DFT results

Crystal, Symmetry, System, Functional, Remark, Result, measured
(010)-oriented Cu₂La₂O₅ surface, "Pbam, no. 55", d_slab = 15.6 Å, r2SCAN+D3(BJ), -, surface energy 0.99 J/m2, -
At2Br, C2, "sheet, 2 layers", rev-vdW-DF2, -, ionization potential 6.03 eV, -
Cu₂MgSiSSe₃, "Cm, no. 8", -, PET-OMat-S+D3(BJ) (machine-learned potential), -, lowest optical phonon at the zone centre (negative if imaginary) 49.65 cm⁻¹, -
(100)-oriented perovskite RuYO₃ surface, -, d_slab = 11.6 Å, hybrid DFT (HSE06), -, largest spin moment on one atom 0.687 μB, -
half-Heusler PtTiGe, -, "Te(Ge), x_Te = 25%", TASK, -, net spin moment of the cell 2 μB; largest spin moment on one atom 0.571 μB, -
(101̄0)-oriented MnSrCs₂Br₆ surface, "P3̄m1, no. 164", d_slab = 13.3 Å, DFT (r2SCAN), -, surface energy 0.09 J/m2, -
Zr2Ti2C3, C2/m, "(010) surface, 8.1 Å film", SevenNet-l3i5 (machine-learned potential), -, surface energy 2.58 J/m2, -
SnHgAg₂S₃Se, "Cm, no. 8", -, HSE03, -, computed widest gap near the Fermi level 0.641 eV; computed gap between filled and empty levels 0.641 eV, -
RbSb, "P2₁2₁2₁, no. 19", "Sn(Sb) (7-fold site), 1-in-16 replacement", DFT (LDA), "doubtful: the moment doesn't fit the electron count, so bands are partly filled on this k-mesh", net spin moment of the cell 0.529 μB; largest spin moment on one atom 0.298 μB, -
bismuth selenide, "P3̄m1, no. 164", -, rev-vdW-DF2, -, volume 29.8 Å³/atom, Bi2Se3 (R-3m): volume 28.38 Å³/atom (diffraction)
(110)-oriented AlZr₄ surface, "I4/m, no. 87", d_slab = 9.9 Å, DFT (PBEsol), -, surface energy 2.08 J/m2, -
SnTi₂HfS₈, "P2/m, no. 10", "neutral Va(S) (next to 2 Sn and 1 Ti), 24-atom simulation cell, with respect to the elemental phases", r2SCAN+D3(BJ), -, formation energy 1.79 eV, -
CaLa2InO, P4/mmm, "neutral O vacancy, 30-atom cell", DFT (r2SCAN), -, density of states within about 0.4 eV of the Fermi level 0.582 states/eV per atom, -
MoV₂Ge₂, "P4/mbm, no. 127", -, DFT (r2SCAN), -, volume 14.4 Å³/atom, -
(101)-oriented In₂CuPd₃ surface, "P4/mmm, no. 123", d_slab = 9.2 Å, DFT (PBEsol), -, surface energy 1.56 J/m2, -
Ni₄K₂TeSe₃, "Amm2, no. 38", -, DFT (r2SCAN), -, density of states within about 0.4 eV of the Fermi level 0.832 states/eV per atom; energy of mixing from KNi2Te2 and KNi2Se2 in the I4/mmm structure 1.139 meV/atom, -